- Sc2GaC (space group C2/c): r2SCAN calculated E_gap 0.0 eV
- Na₂Sc₂Sb₂O (space group I4/mmm, tetragonal): HSE06 calculated E_gap 0.1 eV
- K₃Sm₂DyS₆ (space group C2/m, monoclinic): HSE06 (remark: 4f levels left out) calculated E_gap 3.2 eV
- BaPb₂Ti₂O₇ (space group R32, rhombohedral): HSE06 calculated E_gap 4.2 eV
- Ce2Np2N7 (space group Fd-3m): HSE06 calculated E_gap 1.6 eV
- Tl₂YP₂S₇ (space group C2/c, monoclinic): HSE06 calculated E_gap 3.1 eV
- Na4Be2SnSi6O18·2H2O (space group C2/c): HSE06 calculated E_gap 6.2 eV
- Cs₃Ga₃V₄O₁₆ (space group P1̄, triclinic): HSE06 calculated E_gap 4.4 eV
- Ba2Zn(PO4)2 (space group C2/m): HSE06 calculated E_gap 5.4 eV
- AgZnGaTe3 (space group Cm): HSE06 calculated E_gap 1.0 eV
- SrCaCoO₄ (space group P1̄, triclinic): HSE06 calculated E_gap 3.1 eV
- C₁₁H₈Cl₂N₂O₂ (space group P1̄, triclinic): HSE06 calculated E_gap 3.5 eV
- Rb₂SeCl₄ (space group I4/mmm, tetragonal): r²SCAN+rVV10 calculated E_gap 2.5 eV
- CoAsTe (space group P2₁3, cubic): HSE06 calculated E_gap 1.0 eV
- AlH3 (space group Fd-3m): r2SCAN calculated E_gap 3.8 eV [observed: AlH3 (R-3c): optical gap = 3.72 eV (powder, UV-vis diffuse reflectance absorption edge)]
- SrCoGa₂ (space group Cmcm, orthorhombic): r2SCAN calculated E_gap 0.0 eV